Calculated properties

Measurements on NdB6 (Pm-3m) find an ordered moment of 1.74 μB (for Nd, roughly). Calculations on NdB$_{6}$ (No. 221) with DFT-LDA yield an electronic DOS in a window of about ±0.2 eV centered on the Fermi energy of 2.003 states/eV per atom, a spin polarization near the Fermi level of 96.16 % and a largest local magnetic moment (spin contribution) of 3.245 Bohr magnetons.

With DFT-LDA, we obtain for Na$_{2}$NI (No. 187) a volume per atom of 22.2 Å3/atom.

With PET-OMat-S (machine-learned potential), we obtain for D022 Pd$_{3}$V (No. 139) (under biaxial strain of -2.4% in the (001) plane) an elastic strain energy of 13.83 meV atom⁻¹ and a half-trace of the in-plane stress tensor (compression negative) of -6.676 GPa.

With PET-OMat-S (machine-learned potential), we obtain for TlAl2CAs (P4mm) (+1% biaxial strain in the (001) plane) a volume per atom of 21.2 Å3/atom.

With DFT (PBE), we obtain for Au2PbPSb (Amm2) (+1.2% uniaxial strain along [010]) a computed band gap of 0.00 eV.

Calculations on Ga$_{6}$Se$_{7}$ (No. 11) (under 2 GPa) with DFT (PBEsol) yield a lattice parameter a of 8.684 Å, a length of lattice vector b of 3.797 Å, a c-axis length of 16.28 Å, a density of 6.095 g/cm^3, a ⟨d$_{NN}$⟩ of 2.531 Å and a minimum first-shell coordination distance d$_{min}$ of Se of 2.474 Å.

Calculations on Na$_{3}$BrI$_{2}$ (No. 164) (under biaxial strain of +2% in the (0001) plane) with DFT (PBE) yield a volume per atom of 32.8 Å3/atom.

Calculations on PbSnSi$_{2}$Ge$_{4}$ (No. 82) with DFT-LDA yield a volume per atom of 23.9 Å3/atom.

Calculations on cubic perovskite CdRbF$_{3}$ with r2SCAN+D4 yield a lowest ω$_{opt}$(Γ) (< 0 if imaginary) of 70.39 cm^-1, a ⟨ε$_{∞}$⟩ of 2.305, a static refractive index n(0) averaged over directions of 1.518 and a birefringence Δn (n$_{e}$ − n$_{o}$) of 0.000.

When FeCo (Pm-3m) is measured, the ordered moment is 3 μB (CuZn type, for Fe, ordered state). With DFT-LDA, we obtain for B2 FeCo (Pm-3m) an elastic modulus C$_{12}$ of 211.6 GPa, an elastic modulus C$_{44}$ of 155.6 GPa, a largest local magnetic moment (spin contribution) of 2.586 Bohr magnetons, a ν$_{VRH}$ of 0.319, a longitudinal sound speed in the polycrystalline material of 6.514 km s⁻¹ and an aggregate shear-wave velocity V$_{S}$ of 3.355 km s⁻¹.

With PBE+D3(BJ), we obtain for Mo$_{4}$S$_{3}$Se$_{4}$Te (No. 8) (ε_[010] = -0.8%, uniaxial) (remark: doubtful) a conduction-band effective mass of 0.58 m0.

With DFT (PBEsol), we obtain for HfBe$_{5}$ (No. 191) a volume per atom of 9.9 Å3/atom.

With MACE-MPA-0 (machine-learned potential), we obtain for Al$_{2}$LuLaO$_{6}$ (No. 155) a volume per atom of 10.6 Å3/atom.

Calculations on SiO$_{2}$ (No. 9) (+1.2% shear, axes [100] and [010]) with DFT (PBEsol) yield a ⟨d$_{NN}$⟩ of 1.616 Å, a minimum first-shell coordination distance d$_{min}$ of O of 1.612 Å and a longest O bond length in the first coordination shell of 1.622 Å.

With GW (G₀W₀@PBE), we obtain for CO$_{2}$ (No. 180) (under 12 GPa) a computed direct gap E$_{g}$,dir of 9.595 eV.

With SevenNet-l3i5 (machine-learned potential), we obtain for Sn$_{2}$Cd$_{3}$MgO$_{6}$ (No. 156) (remark: without LO-TO splitting) a highest optical phonon frequency at Γ of 443 cm^-1.